DFT results

Experimentally, CsCdBr3 (P63/mmc) has an optical gap of 4.1 eV (experimental value quoted from earlier work). CsCdBr3 (Cmcm) was studied in HSEsol, where its calculated bandgap energy equals 3.98 eV.
VZnBrCl$_{3}$ (Pmc2$_{1}$) was studied in r²SCAN+U, where its calculated bandgap energy equals 2.31 eV.
MnGeTe2 (Pmn21) was studied in r²SCAN+rVV10, where its calculated bandgap energy equals 0.27 eV.
TaHf$_{2}$LuO$_{8}$ (Fmm2) was studied in DD-r²SCANH with spin-orbit coupling, where its calculated bandgap energy equals 6.58 eV.